Calculations on Al2TeSe4 [I4/m] (-1% biaxial strain in the (001) plane) with DFT-r2SCAN (remark: without LO-TO splitting) yield a top optical phonon of 418 cm⁻¹. With MACE-MPA-0 (machine-learned potential), we obtain for Rh3Al [Pm-3m] a volume of 14 Å³ per atom. Calculations on SnScSbTe<sub>4</sub> [R3m] with DD-PBE0 yield a theoretical smallest direct gap of 0.591 eV. With DFT-r2SCAN, we obtain for W3TiSi8 [P4/mmm] a density of states within about 0.4 eV of the Fermi level of 0.204 states/eV per atom. With rVV10, we obtain for SiNH6F [R3m] a lowest optical phonon at the zone centre (negative if imaginary) of -219.3 cm⁻¹. With HSE06+BSE, we obtain for AuLuBa<sub>2</sub>O<sub>6</sub> [Fm-3m] (remark: doubtful) a binding energy of the lowest direct exciton of 0.883 eV. Calculations on Al₂Ga₂TeSSe₄ [Pm] with rVV10 (remark: doubtful: the gap is so narrow that the bands may be inverted) yield a hole mass (harmonic mean over directions) of 0.593 m_e. With MACE-MPA-0 (machine-learned potential), we obtain for AlAuTi [F-43m] a volume of 19 Å³ per atom. Calculations on Al<sub>2</sub>AgCuC<sub>2</sub>O<sub>2</sub>Cl<sub>8</sub> [P1] (-1.5% [010] uniaxial strain) with HSE06+BSE yield a binding energy of the lowest direct exciton of 3.070 eV and an energy of the lowest bright exciton of 3.637 eV. With DFT-r2SCAN, we obtain for AlCuNi<sub>2</sub> [P4/mmm] a resistivity at 300 K of 9 μΩ cm. Calculations on CuSrP [P6<sub>3</sub>/mmc] with optB88-vdW yield a density of states within about 0.2 eV of the Fermi level of 0.064 states/eV per atom. Calculations on Cu<sub>2</sub>CaSiAs [I4mm] with DFT-HSE06 yield a density of states within about 0.2 eV of the Fermi level of 0.164 states/eV per atom. Calculations on Al5P3As2 [Imm2] with DFT-PBEsol yield a volume of 21 Å³ per atom. Calculations on GaHf<sub>2</sub>Sb<sub>3</sub> [P-4m2] with rev-vdW-DF2 yield a volume of 22 Å³ per atom. With DFT-r2SCAN, we obtain for CdMg<sub>4</sub>S<sub>5</sub> [R3m] (in the Mg<sub>4</sub>CdSe<sub>5</sub> lattice) a mean distance to the nearest neighbour of 2.578 Å and a mean distance from the S site to its 4 nearest neighbours of 2.592 Å. With PET-OMAD-S (machine-learned potential), we obtain for WLiRbO<sub>4</sub> [I-4] a bulk modulus of 20 GPa. Measurements on BP (F-43m) find a smallest direct gap of 4.25 eV (film, photo- and electroreflectance). With DFT-HSE06, we obtain for wurtzite boron phosphide a theoretical smallest direct gap of 3.659 eV. With DFT-r2SCAN, we obtain for AlCuAg [I4mm] (remark: doubtful: it relaxed to a cell whose proportions differ from the given one's by over 8%) a density of states within about 0.2 eV of the Fermi level of 0.227 states/eV per atom, a mean Fermi velocity of 11.87 10⁵ m/s, an elastic constant C11 of 149.5 GPa, an elastic constant C12 of 112.8 GPa, an elastic constant C13 of 122.7 GPa and an elastic constant C33 of 111.8 GPa. With DFT-r2SCAN, we obtain for CoCs<sub>2</sub>S<sub>2</sub>F [P-3m1] (+2.25% [0001] uniaxial strain) a lattice constant a of 3.658 Å, a lattice constant c of 11.60 Å, a density of 5.039 g/cm³, a mean distance to the nearest neighbour of 2.650 Å, a shortest distance from F to its first shell of neighbours of 2.923 Å and a longest distance from F to its first shell of neighbours of 2.923 Å. With PET-OMat-S (machine-learned potential), we obtain for Al<sub>5</sub>P<sub>3</sub>Sb<sub>2</sub> [R3m] (-1.5% (10-10) biaxial strain) a volume of 24 Å³ per atom. With DFT-PBEsol, we obtain for Zn<sub>4</sub>Be<sub>4</sub>S<sub>5</sub>Se<sub>3</sub> [P3m1] a static permittivity of 9. Calculations on KAcSe<sub>2</sub> [R-3m] with RS-DDH yield a theoretical smallest direct gap of 4.139 eV. Calculations on RuZr<sub>2</sub>Ti [I4/mmm] with DFT-r2SCAN yield a theoretical band gap of 0.0 eV. With DFT-r2SCAN, we obtain for W<sub>2</sub>HfC<sub>2</sub> [R-3m] an energy of formation of -0.5 eV per atom.